DFT results

[SevenNet-l3i5+D3(BJ) (machine-learned potential)] BaAl2SnO6 (barium aluminum tin oxide) (space group R32, rhombohedral): atomic volume = 11 Å3/atom
[DFT-PBEsol] WC-type niobium nitride (space group P-6m2, hexagonal), under an applied pressure of 3 GPa: atomic volume = 11 Å3/atom; vs measured: NbN (P-6m2) at ambient pressure: volume 10.44 Å³/atom (diffraction)
[DFT-PBE] Rb (rubidium) (space group Im-3m, cubic): atomic volume = 91 Å3/atom; vs measured: volume 88.70 Å³/atom (90 K, diffraction)
[PET-OMat-S (machine-learned potential)] cubic perovskite cesium cadmium fluoride: atomic volume = 19 Å3/atom
[DFT-PBE] Ga3AlP4 (space group P3m1): atomic volume = 21 Å3/atom
[DFT-r2SCAN] CdZnSn4O10 (cadmium zinc tin oxide) (space group Amm2, orthorhombic), ε_biax = +1% in the (010) plane: atomic volume = 14 Å3/atom
[DFT-PBE] CrB-type HfAl: atomic volume = 19 Å3/atom
[PET-OMAD-S (machine-learned potential)] Nb2Ge3C5 (space group R3m, rhombohedral): atomic volume = 13 Å3/atom